Calculated properties

[DFT (PBEsol)] hexagonal scandium monoselenide (ScSe) (space group P63/mmc), same cell size and shape as ScTe: resistivity from phonons at 300 K (in the basal plane) = 120.8 μΩ cm, resistivity from phonons at 300 K (along c) = 64.17 μΩ cm, electron-phonon coupling constant λ = 0.649, electrons' mean free path at 300 K = 2.103 nm
[DFT (PBEsol)] L12 InPt3, (001) biaxial strain, ε = -0.5%: resistivity from phonons at 300 K (in the basal plane) = 19.29 μΩ cm, resistivity from phonons at 300 K (along c) = 20.20 μΩ cm, electron-phonon coupling constant λ = 0.390, electrons' mean free path at 300 K = 5.801 nm
[DFT (PBEsol)] LaCu2 (space group P6/mmm), +0.8% uniaxial strain along [0001]: resistivity from phonons at 300 K (in the basal plane) = 15.21 μΩ cm, resistivity from phonons at 300 K (along c) = 26.21 μΩ cm, electron-phonon coupling constant λ = 0.412, electrons' mean free path at 300 K = 6.608 nm
[DFT (r2SCAN)] rock-salt TiN (space group Fm-3m), +3.6% uniaxial strain along [001], other dimensions held: resistivity from phonons at 300 K (in the basal plane) = 19.25 μΩ cm, resistivity from phonons at 300 K (along c) = 33.75 μΩ cm, electron-phonon coupling constant λ = 0.978, electrons' mean free path at 300 K = 2.900 nm [experiment: unstrained TiN (face-centred cubic, Fm-3m): resistivity = 25 μΩ cm (298 K); unstrained TiN (fcc, Fm-3m): resistivity = 21.7 μΩ cm (293 K)]
[DFT (r2SCAN)] TiMoVC2 (space group R3m): resistivity from phonons at 300 K (in the basal plane) = 20.67 μΩ cm, resistivity from phonons at 300 K (along c) = 19.48 μΩ cm, electron-phonon coupling constant λ = 0.345, electrons' mean free path at 300 K = 7.383 nm
[DFT (PBEsol)] CsCl-type LaMg, +2% uniaxial strain parallel to [001]: resistivity from phonons at 300 K (in the basal plane) = 42.20 μΩ cm, resistivity from phonons at 300 K (along c) = 41.24 μΩ cm, electrons' mean free path at 300 K = 3.703 nm
[DFT (PBEsol)] IrO2 (space group P42/mnm), at 4.5 GPa: resistivity from phonons at 300 K (in the basal plane) = 6.630 μΩ cm, resistivity from phonons at 300 K (along c) = 10.82 μΩ cm, electron-phonon coupling constant λ = 0.155, electrons' mean free path at 300 K = 16.91 nm [experiment: IrO2 (rutile, P42/mnm) at ambient pressure: resistivity = 28 μΩ cm (single crystal, in the basal plane, 300 K, resistivity), resistivity = 49 μΩ cm (single crystal, along c, 300 K, resistivity)]
[DFT (r2SCAN)] Hf2RuC (space group P63/mmc): resistivity from phonons at 300 K (in the basal plane) = 46.16 μΩ cm, resistivity from phonons at 300 K (along c) = 20.75 μΩ cm, electron-phonon coupling constant λ = 0.670, electrons' mean free path at 300 K = 3.638 nm